First-principles data

Within PBEsol, paramontroseite vanadium(IV) oxide in Pnma ((010) biaxial strain, ε = -1.6%) is found to have a magnetization M of 0.33 μB per atom. Within PBEsol+D3, C₂₅H₂₃NS in C2 (remark: doubtful: it includes the strain energy of another functional's geometry) is found to have a ΔE_f of 0.02 eV atom⁻¹. HfTi₂Zn₂Al₂ in C2/m was studied in PBEsol, where its cell volume per atom equals 16.0 Å³/atom. Within r2SCAN, GdNiSi in I4₁md is found to have a calculated bandgap of 0.00 eV. Within PET-MAD-S 1.6 (machine-learned potential), Ti₂Sn in P6₃/mmc ([11-20] axis strained uniaxially by -1.5%) is found to have a cell volume per atom of 18.0 Å³/atom. As measured, unstrained Ti2Sn (P63/mmc) has a volume of 17.81 Å³/atom (diffraction). davemaoite (monocalcium silicate) in Pm-3m ([001] axis strained uniaxially by -4.5%) was studied in WC, where its calculated smallest direct gap equals 5.287 eV. Mg2AgF5 in Cmcm (-2% biaxial strain in the (001) plane) was studied in r2SCAN+D4, where its E(ε) − E(0) equals 4.296 meV per atom and its mean biaxial stress (tension positive) equals -2.856 GPa. Zn₈SeTe₇ in R3m was studied in PBEsol, where its reciprocal of the direction-averaged inverse hole effective mass equals 0.197 mₑ.